Calculated properties

PBE+D3(BJ) gives β-Si3N4 a volume of 10.5 Å³/atom. As measured, it has a volume of 10.39 Å³/atom (150 K, diffraction).

LAK predicts that tetragonal PbWO4 has a volume of 15.4 Å³/atom. Experiment gives PbWO4 (I41/a) a volume of 14.81 Å³/atom (290 K, diffraction).

SevenNet-l3i5 (machine-learned potential) predicts that ordered Ta0.5Nb0.5 [Pm-3m, cubic] has a volume of 18.3 Å³/atom.

DFT-LDA predicts that Se [C2] has a volume of 23.0 Å³/atom. As measured, Se (P21/c) has a volume of 29.81 Å³/atom (299 K, diffraction).

MACE-MPA-0 (machine-learned potential) gives SrMg2FeH8 [P-3m1] a volume of 9.6 Å³/atom.

r2SCAN meta-GGA predicts that WMoIrCo4Cu [Pm] has a volume of 12.1 Å³/atom.

WC predicts that WCrO6 [Amm2, orthorhombic] (remark: doubtful) has a volume of 13.4 Å³/atom.

PET-MAD-S 1.6 (machine-learned potential) gives CuO [P4_2/mmc, tetragonal] a volume of 10.7 Å³/atom. When CuO (C2/c) is measured, the volume is 10.11 Å³/atom (diffraction).

DFT (PBE) predicts that YNi2B2C [I4/mmm, tetragonal] has a volume of 10.9 Å³/atom.

DFT (PBE) predicts that W2HfTiO8 [Cmm2, orthorhombic] has a volume of 11.6 Å³/atom.

PBE+D3(BJ) gives ordered InTe0.5Se0.5 [Cm, monoclinic] a volume of 32.0 Å³/atom.

DFT (PBEsol) gives GaNbO4 [Cmmm] a volume of 10.9 Å³/atom. Experiment gives GaNbO4 (C2) a volume of 12.59 Å³/atom (diffraction).